Simulation summary

PBEsol predicts that 33R-silicon carbide (-0.5% biaxial strain in the (11-20) plane) has a unit-cell parameter a of 3.069 angstrom, a lattice constant c of 82.68 angstrom, a D_calc of 3.248 g/cm3, a mean NN distance of 1.878 angstrom, a shortest center-to-vertex distance in the C coordination polyhedron of 1.877 angstrom and a distance from C to its farthest first-shell neighbor of 1.886 angstrom. Experimentally, unstrained SiC (33R, R3m) has a = 3.08, c = 83.1 Å. Experimentally, unstrained SiC (6H, P63mc) has a density of 3.218 g/cm³ (300 K, X-ray powder diffraction).

HSE06 gives CaSnN2 (I-42d) a unit-cell parameter a of 5.606 angstrom, a lattice constant c of 8.074 angstrom, a D_calc of 4.890 g/cm3 and a mean NN distance of 2.149 angstrom.

r²SCAN+D3(BJ) predicts that ordered Mg0.25Cd0.75S (R3m) (remark: without LO-TO splitting) has a highest Γ-point phonon frequency of 375 cm^-1.

HSE12 predicts that TiN (P63/mmc) has a density of states N(E) averaged over approximately E_F ± 0.4 eV of 0.197 states/eV per atom.

PET-OMat-S (machine-learned potential) gives Al3GaSb2Bi2 (Fmm2) (-2% uniaxial strain along [010]) (remark: without LO-TO splitting) a highest Γ-point phonon frequency of 309 cm^-1.

LDA predicts that YGaI4 (C2/m) has a frequency of the lowest Γ-point optical mode (negative values denote imaginary frequencies) of 35.74 cm^-1.

PBEsol gives SrYSi (P4/nmm) a cell volume per atom of 29.4 Å³ per atom.

rMS-RPBEl predicts that GeSi2 (Imma) (at 6 GPa) has a cell volume per atom of 19.9 Å³ per atom.

SevenNet-l3i5 (machine-learned potential) gives Hf3Ru2Pd (P4/mmm) a formation energy from the elements of -0.75 eV per atom.

OFR2 gives Ni2CoGa (F-43m) a calculated energy gap of 0.00 eV.

r2SCAN gives HgZrF6 (R-3) (remark: doubtful: it relaxed to a cell whose proportions differ from the given one's by over 8%) a formation energy from the elements of -3.09 eV per atom.

PBEsol predicts that Cs2MgSiTe4 (I-42m) has a cell volume per atom of 36.4 Å³ per atom.

LDA gives Zn3Sc2O6 (R3m) (remark: doubtful: it includes the strain energy of another functional's geometry) a formation energy from the elements of -2.65 eV per atom.

optB88-vdW gives BaIrAs2 (R-3m) a cell volume per atom of 23.1 Å³ per atom.

PET-OMat-S+D3(BJ) (machine-learned potential) predicts that YWN3 (R3c) (-3% uniaxial strain along [11-20], other dimensions held) has an energy difference ΔE with respect to the unstrained lattice of 13.66 meV atom⁻¹ and a σ_uniaxial (tensile > 0) of -12.34 GPa.

SevenNet-0 (machine-learned potential) gives Mo3Ru4Al (Cmmm) a formation energy from the elements of -0.20 eV per atom.

PBEsol+SOC gives Rh2CuSi (Fm-3m) a density of states N(E) averaged over approximately E_F ± 0.2 eV of 0.390 states/eV per atom and a Fermi-surface average of v_F of 5.123 10⁵ m/s.

r2SCAN gives Ga3AlAs2Sb2 (R3m) a unit-cell parameter a of 4.188 angstrom, a lattice constant c of 40.97 angstrom, a D_calc of 5.039 g/cm3 and a mean NN distance of 2.522 angstrom.

HSE06 predicts that TiNbO4 (I-4m2) (+2% uniaxial strain along [001], other dimensions held) has a calculated energy gap of 0.00 eV.

rev-vdW-DF2 gives SrMg2Sn2 (I4/mmm) (+1.2% uniaxial strain along [110]) a density of states N(E) averaged over approximately E_F ± 0.2 eV of 0.375 states/eV per atom, an energy difference ΔE with respect to the unstrained lattice of 0.461 meV atom⁻¹ and a σ_uniaxial (tensile > 0) of 0.492 GPa.

vdW-DF3-opt2 gives CaAl2As2 (R-3m) (remark: doubtful: the gap is so narrow that the bands may be inverted) a harmonic average of the effective mass of holes over crystal directions of 0.157 m_0.

PET-MAD-S 1.6+D3(BJ) (machine-learned potential) predicts that Al6AsP3Sb2 (P1) has a frequency of the lowest Γ-point optical mode (negative values denote imaginary frequencies) of 67.08 cm^-1.

LAK predicts that Ru2CuAl (P4/mmm) (on the lattice of Pt2CuAl) has a density of states N(E) averaged over approximately E_F ± 0.2 eV of 0.946 states/eV per atom and a Fermi-surface average of v_F of 3.606 10⁵ m/s.

HISS gives Nb3CrC4 (Pm-3m) a cell volume per atom of 10.6 Å³ per atom.

optB88-vdW predicts that Rh (rhodium metal) (R-3m) has a cell volume per atom of 14.1 Å³ per atom. Experimentally, Rh (Fm-3m) has a volume of 13.75 Å³/atom (diffraction).

PET-OMat-S (machine-learned potential) gives NaAgCdS2 (P3m1) a frequency of the lowest Γ-point optical mode (negative values denote imaginary frequencies) of 36.34 cm^-1.

r2SCAN predicts that ordered Ba0.5Ca0.5Se (P4/mmm) has a Voigt–Reuss–Hill shear modulus of 26.93 GPa, an isotropic Young's modulus in the Voigt–Reuss–Hill (VRH) scheme of 67.02 GPa, a frequency of the highest optical mode at Γ in the computed cell of 165.1 cm^-1, a formation energy referenced to the Fm-3m phases of BaSe and CaSe of 111.6 meV atom⁻¹, a Hill-averaged Poisson ratio of 0.244 and a speed of sound (longitudinal, polycrystalline) of 4.282 km s⁻¹.

PBEsol+DMFT gives Li3VS3Se (R3m) a calculated energy gap of 1.91 eV.

r²SCAN+SOC predicts that Ca2CuSi (Fm-3m) has a formation energy from the elements of -0.24 eV per atom.

PBEsol predicts that Pb3GeSe4 (P4/mmm) has a frequency of the lowest Γ-point optical mode (negative values denote imaginary frequencies) of -108.8 cm^-1.

PBEsol+D3(BJ)+SOC predicts that InGaAl2P2Sb2 (P2) (remark: doubtful: the gap is so narrow that the bands may be inverted) has a m_e* of 0.13 m_0.

r²SCAN+D3(BJ) gives Na3AgLi2Sb2 (P3m1) (remark: doubtful: the cell and its end members may not have kept one structure) a formation energy referenced to the P63/mmc phases of Na2LiSb and Ag2LiSb of 5.419 meV atom⁻¹.